Computed values

* ordered In0.5Ga0.5N in #156: HSE06@PBE calculated direct band gap 1.369 eV; vs lab value: In0.5Ga0.5N (alloy, wurtzite, P63mc): band gap 1.75 eV (film, 295 K, optical absorption)
* 12R-PbI2 in R-3m: PBE+D3 calculated direct band gap 2.187 eV; vs lab value: PbI2 (P-3m1): band gap 2.52 eV (bulk crystal)
* titanium orthosilicate in #65: HSE06 hybrid DFT calculated direct band gap 2.596 eV
* alpha-quartz silicon(IV) oxide (0001), 12.7 Å film: HSE06@PBE calculated direct band gap 5.865 eV; vs lab value: bulk SiO2 (P42/mnm): optical gap 8.75 eV (single crystal, 290 K, optical absorption threshold)
* hafnium germanate (010) in #65, 13.4 Å film: HSE06@PBE calculated direct band gap 3.034 eV
* wurtzite carborundum (10-10), 13.3 Å film, hydrogen-capped: HSE06 hybrid DFT calculated direct band gap 3.997 eV; vs lab value: bulk SiC (3C, F-43m): smallest direct gap 6.0 eV (298 K)
* monoclinic HfO2 in P21/c: PBE0@PBE calculated direct band gap 6.647 eV; vs lab value: smallest direct gap 5.61 eV (monoclinic, powder, 300 K, diffuse reflectance)
* HgP4 (010) in #14, 15.6 Å film: PBE0@PBE calculated direct band gap 1.750 eV
* AlInGa4P4As2 (010) in #8, 17.8 Å film: GGA-PBE calculated direct band gap 1.232 eV
* BeZnO2 (110) in #122, 9.0 Å film: HSE06@PBE calculated direct band gap 4.701 eV
* ordered GaTe0.5Se0.5 in #160, two-dimensional crystal, 2 layers: PBE+D3(BJ) calculated direct band gap 0.945 eV; vs lab value: GaTe0.5Se0.5 (alloy, monoclinic, C2/m): band gap 1.8 eV (nanostructure, photoluminescence)
* CsKTl2O2 in P-1: r2SCAN+rVV10 calculated direct band gap 1.747 eV
* ordered Mg0.6Zn0.4O in #12: DFT-LDA calculated direct band gap 3.419 eV
* tetragonal platinous sulfide: HSE06@PBE calculated direct band gap 1.669 eV; vs lab value: band gap 0.64 eV (tetragonal, B17, polycrystal, thermal gap, p-type)
* FeSi-type RuSi in P213: HSE06 hybrid DFT (remark: doubtful: the step to a band edge, which was taken from another method's bands, may not hold here) calculated direct band gap 0.815 eV; vs lab value: band gap 0.31 eV (activated resistivity)
* ordered HgSe0.5Te0.5 (11-20) in #160, 11.2 Å film: GGA-PBEsol calculated direct band gap 0.300 eV
* AlGaAs2 in Cm, (010) surface, 9.9 Å film: DFT-LDA calculated direct band gap 1.565 eV
* ordered GeS0.2Te0.8 (010) in #8, 8.1 Å film: DFT-LDA (remark: doubtful) calculated direct band gap 0.607 eV
* SnPtS2Se2 in #10, two-dimensional crystal, 2 layers: rev-vdW-DF2 calculated direct band gap 1.181 eV
* 1T-PtSSe, two-dimensional crystal, 2 layers: GGA-PBE calculated direct band gap 0.937 eV
* ordered Ga0.4Al0.6P0.6As0.4 in #44: GGA-PBE calculated direct band gap 1.628 eV
* ordered Mg0.5Cd0.5I2 in #12, two-dimensional crystal, 4 layers: rVV10 calculated direct band gap 2.304 eV
* Ba2CaB2O6 in #12: HSE06@PBE calculated direct band gap 6.007 eV
* beta-plumbous oxide in #57, two-dimensional crystal, 2 layers: PBE+D3 calculated direct band gap 2.508 eV; vs lab value: bulk PbO (P4/nmm): smallest direct gap 2.84 eV (300 K, optical absorption)